Simulation summary

compound & space group & system & functional & remark & result & lab value \\
\hline
PdPt$_{2}$AsTe & P2$_{1}$/m, no. 11 & on the lattice of PdNi2AsTe & AM05 & - & density of states N(E) averaged over approximately E$_{F}$ ± 0.2 eV 0.562 states/eV per atom & - \\
TaNbSi$_{3}$C$_{5}$ & P3m1, no. 156 & - & PBEsol+SOC & - & density of states N(E) averaged over approximately E$_{F}$ ± 0.2 eV 0.340 states/eV per atom & - \\
Hf2N & I41/amd & - & rSCAN & - & density of states N(E) averaged over approximately E$_{F}$ ± 0.2 eV 0.401 states/eV per atom & - \\
VHf$_{2}$SeS$_{5}$ & Cm, no. 8 & at 2 GPa & TM & - & density of states N(E) averaged over approximately E$_{F}$ ± 0.2 eV 0.398 states/eV per atom; spin polarization around the Fermi energy 90.89 %; maximum spin magnetic moment on a single atom 1.175 Bohr magnetons & - \\
ZrNb$_{3}$CrN$_{5}$ & Imm2, no. 44 & - & DFT-PBEsol & - & density of states N(E) averaged over approximately E$_{F}$ ± 0.2 eV 0.418 states/eV per atom; spin polarization around the Fermi energy -2.47 %; maximum spin magnetic moment on a single atom 2.025 Bohr magnetons & - \\
LaLuP$_{2}$ & R-3m, no. 166 & - & DFT-PBEsol & - & density of states N(E) averaged over approximately E$_{F}$ ± 0.2 eV 0.133 states/eV per atom & - \\
Mn$_{2}$CoS$_{2}$O$_{4}$ & Cm, no. 8 & - & r²SCAN+rVV10 & - & density of states N(E) averaged over approximately E$_{F}$ ± 0.2 eV 0.262 states/eV per atom; maximum spin magnetic moment on a single atom 2.738 Bohr magnetons & - \\
YSc$_{2}$ZnN & P4/mmm, no. 123 & - & DFT-HSE06 & - & density of states N(E) averaged over approximately E$_{F}$ ± 0.2 eV 0.347 states/eV per atom; isotropic shear modulus μ (Hill approximation) 77.66 GPa; Young's modulus (Voigt–Reuss–Hill average) 186.2 GPa; elastic constant C$_{11}$ 191.2 GPa; elastic constant C$_{12}$ 78.66 GPa; elastic constant C$_{13}$ 41.65 GPa & - \\
Rb$_{2}$NaZnF$_{6}$ & Fm-3m, no. 225 & - & MS0 & - & density of states N(E) averaged over approximately E$_{F}$ ± 0.2 eV 0.859 states/eV per atom & - \\
Mn2RuGa & P4/mmm & - & MS2 & not the ground state & density of states N(E) averaged over approximately E$_{F}$ ± 0.2 eV 0.708 states/eV per atom; avg. Fermi velocity v$_{F}$ 3.534 10⁵ m/s; spin polarization around the Fermi energy 14.51 %; maximum spin magnetic moment on a single atom 2.304 Bohr magnetons & - \\
SrLi$_{4}$Ge$_{3}$ & P4/mmm, no. 123 & - & HSE12s+SOC & - & density of states N(E) averaged over approximately E$_{F}$ ± 0.2 eV 0.393 states/eV per atom & - \\
TaW2S4Se2 & P3m1 & +2.25% biaxial strain in the (0001) plane & DFT (LDA) & - & density of states N(E) averaged over approximately E$_{F}$ ± 0.2 eV 0.286 states/eV per atom & - \\
CaIrIn$_{2}$ & Cmcm, no. 63 & - & LDA (VWN) & - & density of states N(E) averaged over approximately E$_{F}$ ± 0.2 eV 0.475 states/eV per atom & - \\
ordered MnSe$_{0.5}$Te$_{0.5}$ & P3m1, no. 156 & - & optB88-vdW & not the ground state & density of states N(E) averaged over approximately E$_{F}$ ± 0.2 eV 0.717 states/eV per atom; avg. Fermi velocity v$_{F}$ 1.247 10⁵ m/s; spin polarization around the Fermi energy -71.14 %; maximum spin magnetic moment on a single atom 4.334 Bohr magnetons & - \\
Mn2Al & I4/mmm & - & DFT-HSE06 & - & density of states N(E) averaged over approximately E$_{F}$ ± 0.2 eV 0.791 states/eV per atom; avg. Fermi velocity v$_{F}$ 3.162 10⁵ m/s; isotropic shear modulus μ (Hill approximation) 142.5 GPa; Young's modulus (Voigt–Reuss–Hill average) 349.1 GPa; elastic constant C$_{11}$ 384.5 GPa; elastic constant C$_{12}$ 64.22 GPa & - \\
CoPd2AuIn2 & P-4m2 & - & DFT-r2SCAN & - & density of states N(E) averaged over approximately E$_{F}$ ± 0.2 eV 0.358 states/eV per atom; spin polarization around the Fermi energy -16.97 %; maximum spin magnetic moment on a single atom 1.973 Bohr magnetons & - \\
HfTa$_{5}$Si$_{4}$ & P4/m, no. 83 & - & DFT-r2SCAN & - & density of states N(E) averaged over approximately E$_{F}$ ± 0.2 eV 0.472 states/eV per atom & - \\
W2MoCo3 & Pmm2 & at 3 GPa & DFT-HSE06 & - & density of states N(E) averaged over approximately E$_{F}$ ± 0.2 eV 0.607 states/eV per atom & - \\
Zr$_{2}$V$_{3}$Cr & R-3m, no. 166 & - & DFT-r2SCAN & - & density of states N(E) averaged over approximately E$_{F}$ ± 0.2 eV 1.248 states/eV per atom & - \\
Al3N2Sb & Immm & - & SCAN & - & density of states N(E) averaged over approximately E$_{F}$ ± 0.2 eV 0.206 states/eV per atom & - \\
IrCo4Ni3 & C2/m & - & DFT-r2SCAN & - & density of states N(E) averaged over approximately E$_{F}$ ± 0.2 eV 1.040 states/eV per atom; spin polarization around the Fermi energy -67.38 %; maximum spin magnetic moment on a single atom 1.980 Bohr magnetons & - \\
BaFeRhO6 & P312 & at 3 GPa & DFT (LDA) & - & density of states N(E) averaged over approximately E$_{F}$ ± 0.2 eV 0.317 states/eV per atom; spin polarization around the Fermi energy 21.98 %; maximum spin magnetic moment on a single atom 1.562 Bohr magnetons & - \\
Ba$_{2}$CuO$_{2}$F$_{2}$ & I4/mmm, no. 139 & - & WC & - & density of states N(E) averaged over approximately E$_{F}$ ± 0.2 eV 0.107 states/eV per atom & - \\
In$_{3}$Ag$_{2}$Co$_{2}$Sb$_{3}$ & P3m1, no. 156 & on the lattice of In3Cu2Co2Sb3 & DFT-PBEsol & - & density of states N(E) averaged over approximately E$_{F}$ ± 0.2 eV 0.458 states/eV per atom; isotropic shear modulus μ (Hill approximation) 35.20 GPa; Young's modulus (Voigt–Reuss–Hill average) 96.91 GPa; elastic constant C$_{11}$ 165.8 GPa; elastic constant C$_{12}$ 123.5 GPa; elastic constant C$_{13}$ 102.5 GPa & - \\
SbTe$_{2}$ & C2/m, no. 12 & - & TASK & - & density of states N(E) averaged over approximately E$_{F}$ ± 0.2 eV 0.411 states/eV per atom & - \\
La2Au6Al & P-3m1 & - & optB88-vdW & doubtful & density of states N(E) averaged over approximately E$_{F}$ ± 0.2 eV 0.433 states/eV per atom & - \\
MgSc$_{3}$Se & Cmcm, no. 63 & - & TM & doubtful: the average over energy may be far from the value at the Fermi level itself, and can even change the other way & density of states N(E) averaged over approximately E$_{F}$ ± 0.2 eV 0.893 states/eV per atom & - \\
CuAl2-type iron digermanide & - & +1.5% uniaxial strain along [001], other dimensions held & WC & - & density of states N(E) averaged over approximately E$_{F}$ ± 0.2 eV 0.499 states/eV per atom; spin polarization around the Fermi energy -13.14 %; maximum spin magnetic moment on a single atom 1.318 Bohr magnetons & unstrained FeGe2 (I4/mcm): ordered moment 1.2 μB (for Fe) \\
h-zirconium ruthenium phosphide & P-62m, no. 189 & +0.5% biaxial strain in the (11-20) plane & LAK & doubtful: the average over energy may be far from the value at the Fermi level itself, and can even change the other way & density of states N(E) averaged over approximately E$_{F}$ ± 0.2 eV 0.591 states/eV per atom & - \\
Ru$_{2}$CuNiAl$_{4}$ & P4mm, no. 99 & - & mBEEF & - & density of states N(E) averaged over approximately E$_{F}$ ± 0.2 eV 0.378 states/eV per atom & - \\
Zr$_{2}$MnCd & P4/mmm, no. 123 & at 7.5 GPa & DFT-HSE06 & - & density of states N(E) averaged over approximately E$_{F}$ ± 0.2 eV 0.664 states/eV per atom; avg. Fermi velocity v$_{F}$ 3.399 10⁵ m/s & - \\
CaIr5 & P6/mmm & - & DFT-PBEsol & - & density of states N(E) averaged over approximately E$_{F}$ ± 0.2 eV 1.422 states/eV per atom & - \\